Comparing methods with experiment: volume

### C4H14Ga2N2Se5 (C2/c)
| source | value | notes |
|---|---|---|
| r2SCAN+rVV10 | 12.94 Å³/atom | calculated |
| measured | 13.22 Å³/atom | 293 K, diffraction |

### KCd4P3 (R-3m)
| source | value | notes |
|---|---|---|
| DFT-PBEsol | 23.74 Å³/atom | calculated |
| DFT (LDA) | 22.92 Å³/atom | calculated |
| DFT-HSE06 | 24.75 Å³/atom | calculated |
| measured | 24.20 Å³/atom | 200 K, diffraction |

### InTe (Fm-3m)
| source | value | notes |
|---|---|---|
| DFT-PBEsol | 29.2 Å³/atom | calculated |
| DFT-PBE | 31.06 Å³/atom | calculated |
| DFT-HSE06 | 30.11 Å³/atom | calculated |
| measured | 29.22 Å³/atom | diffraction |

### SrHg2 (P6/mmm)
| source | value | notes |
|---|---|---|
| DFT-r2SCAN | 28.63 Å³/atom | calculated |
| PBEsol+D3(BJ) | 26.06 Å³/atom | calculated |
| DFT-PBEsol | 27.83 Å³/atom | calculated |
| measured | 27.13 Å³/atom | diffraction |

### C11H6Cl2FN (P-1)
| source | value | notes |
|---|---|---|
| r2SCAN+rVV10 | 11.28 Å³/atom | calculated |
| measured | 12.08 Å³/atom | 296 K, diffraction |

### CsLu2Cu3Se5 (Cmcm)
| source | value | notes |
|---|---|---|
| r2SCAN+rVV10 | 22.6 Å³/atom | calculated |
| DFT-r2SCAN | 23.07 Å³/atom | calculated |
| measured | 23.17 Å³/atom | diffraction |

### VF2 (P42/mnm)
| source | value | notes |
|---|---|---|
| DFT-PBEsol | 12.05 Å³/atom | calculated |
| DFT-r2SCAN | 12.38 Å³/atom | calculated |
| DFT (LDA) | 11.56 Å³/atom | calculated |
| measured | 12.44 Å³/atom | diffraction |

### P4S5 (P21/m)
| source | value | notes |
|---|---|---|
| r2SCAN+D4 | 23.21 Å³/atom | calculated |
| DFT-r2SCAN | 25 Å³/atom | calculated |
| PET-OMAD-S+D3(BJ) (machine-learned potential) | 19.64 Å³/atom | calculated |
| measured | 23.20 Å³/atom | diffraction |

### K3As (P63/mmc)
| source | value | notes |
|---|---|---|
| HSE06+D3 | 34.21 Å³/atom | calculated |
| DFT-PBEsol | 36.55 Å³/atom | calculated |
| DFT (LDA) | 33.95 Å³/atom | calculated |
| measured | 36.99 Å³/atom | diffraction |

### UNi2Si2 (I4/mmm)
| source | value | notes |
|---|---|---|
| DFT-r2SCAN | 14.94 Å³/atom | calculated |
| DFT-PBEsol | 14.31 Å³/atom | calculated |
| DFT-PBE | 14.88 Å³/atom | calculated |
| measured | 15.01 Å³/atom | diffraction |

### C7H7MnN7O (Cc)
| source | value | notes |
|---|---|---|
| r2SCAN+rVV10 | 10.46 Å³/atom | calculated |
| measured | 11.00 Å³/atom | 100 K, diffraction |

### VF3 (R-3c)
| source | value | notes |
|---|---|---|
| DFT-HSE06 | 13.48 Å³/atom | calculated |
| DFT-PBE | 13.56 Å³/atom | calculated |
| DFT (LDA) | 11.01 Å³/atom | calculated |
| measured | 12.95 Å³/atom | diffraction |

### YbCu4Ga8 (I4/mmm)
| source | value | notes |
|---|---|---|
| DFT-r2SCAN | 15.15 Å³/atom | calculated |
| measured | 14.84 Å³/atom | 296 K, diffraction |

### Eu2Cd2As3 (C2/m)
| source | value | notes |
|---|---|---|
| r2SCAN+rVV10 | 24.75 Å³/atom | calculated |
| PBE+U | 26.43 Å³/atom | calculated |
| measured | 25.76 Å³/atom | 300 K, diffraction |

### Sc(CH3PO3)F·H2O (P212121)
| source | value | notes |
|---|---|---|
| r2SCAN+rVV10 | 9.83 Å³/atom | calculated |
| DFT-r2SCAN | 10.23 Å³/atom | calculated |
| measured | 10.21 Å³/atom | 93 K, diffraction |

### RbGd2Ag3Te5 (Cmcm)
| source | value | notes |
|---|---|---|
| r2SCAN+rVV10 | 30.42 Å³/atom | calculated |
| PBE+U | 31.72 Å³/atom | calculated |
| measured | 30.57 Å³/atom | 293 K, diffraction |